Computed values

formula; symmetry; case; measured; theory; result
cubic vanadium rhodium germanide (VRhGe); F-43m, cubic; lattice parameters set to VCoGe values; -; HSE; computed smallest direct gap 1.850 eV
trigonal magnesium zinc sulfide (MgZn2S3); P3m1, trigonal; at a pressure of 2 GPa; -; mBJ; computed smallest direct gap 4.001 eV
orthorhombic barium zinc lanthanum oxide (BaZnLa2O5); Immm, orthorhombic; -; -; r2SCAN+D3(BJ)-ATM; computed smallest direct gap 3.227 eV
trigonal Al2BPAs2; P3m1, trigonal; +1% biaxial strain parallel to (0001); -; HSE12s; computed smallest direct gap 1.021 eV
tetragonal ZnAgPO4; I-4, tetragonal; -; -; HSE; computed smallest direct gap 4.422 eV
cubic francium thallium scandium chloride (Fr2TlScCl6); Fm-3m, cubic; -; -; HSE; "computed smallest direct gap 4.876 eV; hole mass (harmonic mean over directions) 0.734 m_e; shear modulus (Hill average) 6.77 GPa; Young's modulus (Hill average) 18.06 GPa; elastic constant C11 38.51 GPa; elastic constant C12 7.82 GPa"
tetragonal sodium mercury selenide (Na2HgSe2); I4/mmm, tetragonal; ε_biax = +1.6% in the (001) plane, all other strains zero; -; LDA; computed smallest direct gap 1.291 eV
rhombohedral HfSeH2; R3m, rhombohedral; lattice parameters set to HfSH2 values; -; vdW-DF-cx; computed smallest direct gap 0.434 eV
Al3PAsSb; C222; -; -; optB88-vdW; computed smallest direct gap 1.201 eV
tetragonal indium aluminum phosphide (InAl2P3); I-4m2, tetragonal; +2% biaxial strain parallel to (001); -; DD-PBE0; computed smallest direct gap 2.368 eV
trigonal strontium zinc nitride (SrZn2N2); P-3m1, trigonal; -; band gap 1.6 eV (powder); SOGGA11-X; computed smallest direct gap 3.357 eV
orthorhombic barium cadmium oxide (BaCdO2); Pnma, orthorhombic; -; -; HISS; computed smallest direct gap 3.072 eV